Computed values

| Compound | Symmetry | Case | Functional | Remark | Result | expt. |
|---|---|---|---|---|---|---|
| Ba2TaSnO6 | No. 123 | under biaxial strain of +2.4% in the (100) plane, other dimensions fixed | DFT (PBE) | - | mean density of states in a window of roughly ±0.2 eV centred on EF 0.090 states/eV per atom | - |
| calcite (CaCO3) | - | +0.8% isotropic strain within the (0001) plane | DFT (r2SCAN) | - | conduction-band effective mass 1.77 m₀ | - |
| PtPdSi | No. 216 | - | DFT (PBE) | without LO-TO splitting | highest Γ-point phonon frequency 312 cm-1 | - |
| CdCl2 | P-3m1 | - | DFT (PBE) | doubtful: it includes the strain energy of another functional's geometry | energy relative to the R-3m phase 0.98 meV/atom | - |
| Ga3PAs2 | No. 156 | - | DFT (PBE) | - | calculated smallest direct gap 0.445 eV | - |
| CrFeP2O8 | P21/m | - | PBE+U | - | average volume per atom 11.6 Å³/atom | - |
| AlN | - | - | PBE+D3(BJ) | - | isotropic aggregate VP 10.50 km/s; transverse sound velocity vt of the polycrystalline aggregate 6.144 km/s; θD^el 929.6 K | longitudinal speed of sound = 10.92 km/s (single crystal, average of measured single-crystal elastic constants), transverse speed of sound = 6333 m/s (wurtzite), Debye temperature = 1150 K (wurtzite) |
| full-Heusler Ni2MnSn | - | - | revTPSS | - | total magnetic moment per atom 1.03 Bohr magnetons per atom | saturation moment per atom = 0.97 μB (low-temperature magnetization) |
| Fe3NiSi | No. 198 | - | DFT (PBEsol) | - | average volume per atom 10.9 Å³/atom | - |
| CdZnGa4O8 | No. 216 | uniaxial strain ∥ [110]: -2.4% | HSE06@PBE | - | calculated band gap 3.54 eV | - |
| VMo2N3 | P-6m2 | - | DFT (LDA) | - | average volume per atom 9.2 Å³/atom | - |
| SnPbO2 | No. 99 | under biaxial strain of -4.5% in the (001) plane, other dimensions fixed | r²SCAN+rVV10 | - | lowest optical-branch frequency at the BZ center (negative for an imaginary mode) 110.3 cm-1 | - |